Simulation summary

orthorhombic Y₂B₃C₅ (space group #26) / PBE / density ρ: 4.37 g/cc / atomisation energy per atom: 7.03 eV atom⁻¹ / D(EF): 0.21 per eV per atom
cubic CoTaF₆ (space group #225) / r2SCAN+U / density ρ: 4.42 g/cc / signed distance to the hull of all other phases (positive above): 111 meV atom⁻¹
tetragonal RbLiI₂ (space group #122) / r2SCAN+rVV10 / atomic volume: 38.4 Å³/atom
orthorhombic ZrVB₄ (space group #65), no spin / r2SCAN / computed bandgap energy: 0.00 eV
BaCa(CO3)2 (space group C2) / r2SCAN / net magnetic moment μ: 0.00 μ_B/atom
cubic NaRh₂O₄ (space group #227) / r2SCAN / atomic volume: 12.1 Å³/atom [lab value: NaRh2O4 (Pnma): volume = 10.51 Å³/atom (diffraction)]
monoclinic Gd₂NCl₃ (space group #15) / PBE / computed bandgap energy: 2.37 eV
HfPd2 (space group I4/mmm) / r2SCAN / modulus of elasticity in shear: 44 GPa / elastic modulus: 122 GPa
orthorhombic ScMn₆Ge₆ (space group #71) / r2SCAN / largest atomic magnetic moment: 2.42 μ_B / magnetisation μ0M: 0.82 T / abs(P(EF)): 14 % / lowest energy among non-FM spin configurations, referenced to FM: 27.1 meV per magnetic atom [lab value: ScMn6Ge6 (P6/mmm): ordered moment = 1.94 μB (for Mn, 300 K, neutron powder diffraction)]
tetragonal BaPd₂Si₂ (space group #139) / PBE / computed bandgap energy: 0.00 eV
tetragonal TlCl (space group #129) / r2SCAN+rVV10 / computed Eg (direct): 2.89 eV [lab value: TlCl (CsCl structure, Pm-3m): smallest direct gap = 3.41 eV (4.2 K, X6+ to X6-)]
cubic La₂PCl₃ (space group #224) / DD-r2SCANH with spin-orbit coupling / computed bandgap energy: 2.20 eV
trigonal Na₂Al₂O(BO₃)₂ (space group #149) / HSE06 / computed bandgap energy: 6.12 eV
orthorhombic Y₄Rh₄Si₇ (space group #67) / r2SCAN / enthalpy of formation: -1.04 eV atom⁻¹
Mn3CoSi (space group P213) / r2SCAN+rVV10 / density ρ: 6.84 g/cc / atomisation energy per atom: 4.34 eV atom⁻¹ / D(EF): 0.50 per eV per atom
monoclinic VO₂ (space group #14), transition: Curie / r2SCAN fit to orders / TC^MFA (total-energy mapping): 226 K / Curie–Weiss temperature ΘCW from exchange parameters fitted to magnetic orderings: 226 K / spin-wave bandwidth from exchange constants fitted to magnetic orderings: 179 meV / spin-wave stiffness constant from a fit to the energies of magnetic configurations: 244 meV Å² [lab value: Curie-Weiss temperature = -720 K]
Tl4Ti3F13 (space group I-4m2) / r2SCAN+U / computed bandgap energy: 1.49 eV
tetragonal EuNi₂Ru₂B₄ (space group #81) / PBE / largest atomic magnetic moment: 6.54 μ_B / magnetisation μ0M: 0.73 T / abs(P(EF)): 45 % / lowest energy among non-FM spin configurations, referenced to FM: 0.0 meV per magnetic atom
cubic LiMg₂In (space group #225) / r2SCAN / atomic volume: 20.6 Å³/atom
rhombohedral WO₃ (space group #161) / r2SCAN / net magnetic moment μ: 0.00 μ_B/atom
orthorhombic TlOF (space group #44) / r2SCAN / net magnetic moment μ: 0.00 μ_B/atom
hexagonal Na3P (space group P63/mmc) / HSE06 / computed Eg (direct): 1.10 eV
monoclinic CsBi (space group #14) / PBE / net magnetic moment μ: 0.00 μ_B/atom
orthorhombic TbSI (space group #63) / PBE (remark: 4f levels left out) / computed Eg (direct): 2.80 eV
KFe3TiO7 (space group P312) / r2SCAN+U / atomic volume: 13.3 Å³/atom
tetragonal Mg₈Pd (space group #139) / PBE / enthalpy of formation: -0.14 eV atom⁻¹
rhombohedral Rb₅Te₂Br (space group #160) / HSE06 / computed bandgap energy: 2.50 eV
rhombohedral Li₉Sr₂Ga₈ (space group #166) / r2SCAN / atomic volume: 17.8 Å³/atom
tetragonal NbBe₁₂ (space group #139) / r2SCAN / enthalpy of formation: -0.16 eV atom⁻¹ [lab value: formation enthalpy = -29.8 kcal/mol, or -0.0994 eV/atom (298 K)]
rhombohedral MgTi₂O₂ (space group #166) / r2SCAN / enthalpy of formation: -2.33 eV atom⁻¹
monoclinic Ag₂In₂Te₃S (space group #5) / HSE06 / enthalpy of formation: -0.44 eV atom⁻¹
monoclinic TaSCl₃ (space group #7) / r2SCAN+rVV10 / computed bandgap energy: 2.47 eV